{"formula": "CO2", "sg": "P42/mnm", "xc": "rVV10", "remark": "without LO-TO splitting", "top zone-centre optical mode [cm⁻¹]": 2274, "expt.": "CO2 (alpha-CO2 (cubic), Pa-3): highest zone-centre phonon 2344 cm⁻¹ (film, 65 K, infrared transmission spectroscopy)"}
{"formula": "Co2PtCu", "sg": "Pmmm", "xc": "LDA", "remark": "without LO-TO splitting", "top zone-centre optical mode [cm⁻¹]": 268}
{"formula": "Ca2PdH4", "sg": "I4/mmm, tetragonal", "xc": "GGA-PBEsol", "remark": "without LO-TO splitting", "top zone-centre optical mode [cm⁻¹]": 1778}
{"formula": "Cr4ZnGa", "sg": "P4/nmm, tetragonal", "xc": "PET-OMat-S (machine-learned potential)", "remark": "not the ground state; without LO-TO splitting", "top zone-centre optical mode [cm⁻¹]": 291}
{"formula": "Pd3RuTe6", "sg": "Cm, monoclinic", "xc": "MACE-MPA-0 (machine-learned potential)", "remark": "without LO-TO splitting", "top zone-centre optical mode [cm⁻¹]": 161}
{"formula": "Ti5Ga", "sg": "Cmmm", "xc": "HISS", "remark": "without LO-TO splitting", "top zone-centre optical mode [cm⁻¹]": 284}
{"formula": "C4H12Cl2CoN20", "sg": "P4nc, tetragonal", "case": "at 8 GPa", "xc": "HSE", "remark": "without LO-TO splitting", "top zone-centre optical mode [cm⁻¹]": 3641}
{"formula": "La2Ru3CoPb4", "sg": "P-4m2, tetragonal", "xc": "GGA-PBEsol", "remark": "without LO-TO splitting", "top zone-centre optical mode [cm⁻¹]": 226}
{"formula": "ZrNiPdSi2", "sg": "I-4m2, tetragonal", "xc": "GGA-PBEsol", "remark": "without LO-TO splitting", "top zone-centre optical mode [cm⁻¹]": 521}
{"formula": "CaAuZn2Ga", "sg": "I4mm, tetragonal", "xc": "PET-OMat-S (machine-learned potential)", "remark": "without LO-TO splitting", "top zone-centre optical mode [cm⁻¹]": 194}
{"formula": "VMnIrCo", "sg": "Pmmm, orthorhombic", "xc": "GGA-PBEsol", "remark": "without LO-TO splitting", "top zone-centre optical mode [cm⁻¹]": 262}
{"formula": "Ni2Mo", "sg": "P63/mmc", "xc": "EAM (force field)", "remark": "without LO-TO splitting", "top zone-centre optical mode [cm⁻¹]": 394}
{"formula": "C14H4Br6N4", "sg": "P-1, triclinic", "xc": "rVV10", "remark": "without LO-TO splitting", "top zone-centre optical mode [cm⁻¹]": 3101}
{"formula": "Y6NbO12", "sg": "R-3", "xc": "MACE-MPA-0 (machine-learned potential)", "remark": "without LO-TO splitting", "top zone-centre optical mode [cm⁻¹]": 708}
{"formula": "SnGeC10", "sg": "P3m1", "xc": "GFN1-xTB (tight binding)", "remark": "without LO-TO splitting", "top zone-centre optical mode [cm⁻¹]": 1270}
{"formula": "MgCu3", "sg": "Pmmn, orthorhombic", "xc": "GGA-PBEsol", "remark": "without LO-TO splitting", "top zone-centre optical mode [cm⁻¹]": 306}
{"formula": "In2Al4N3P3", "sg": "P3m1, trigonal", "xc": "PET-OMat-S (machine-learned potential)", "remark": "without LO-TO splitting", "top zone-centre optical mode [cm⁻¹]": 709}
{"formula": "Ta3Mo5", "sg": "P4/mmm, tetragonal", "xc": "EAM (force field)", "remark": "without LO-TO splitting", "top zone-centre optical mode [cm⁻¹]": 220}
{"formula": "NiAgCu2In2", "sg": "P3m1, trigonal", "xc": "GGA-PBEsol", "remark": "without LO-TO splitting", "top zone-centre optical mode [cm⁻¹]": 199}
{"formula": "Sc3Ir2Mg3", "sg": "P-62m, hexagonal", "xc": "MACE-MPA-0 (machine-learned potential)", "remark": "without LO-TO splitting", "top zone-centre optical mode [cm⁻¹]": 275}
{"formula": "VIrSi", "sg": "P-62m, hexagonal", "xc": "MACE-MPA-0 (machine-learned potential)", "remark": "without LO-TO splitting", "top zone-centre optical mode [cm⁻¹]": 452}
{"formula": "Hf2TiIrO8", "sg": "C2/m, monoclinic", "xc": "MACE-MPA-0 (machine-learned potential)", "remark": "without LO-TO splitting", "top zone-centre optical mode [cm⁻¹]": 722}
{"formula": "CaGa2Te4", "sg": "P-42m, tetragonal", "xc": "PET-MAD-S 1.6 (machine-learned potential)", "remark": "without LO-TO splitting", "top zone-centre optical mode [cm⁻¹]": 235}
{"formula": "Sr2PtNi3", "sg": "R-3m, rhombohedral", "xc": "GGA-PBEsol", "remark": "without LO-TO splitting", "top zone-centre optical mode [cm⁻¹]": 205}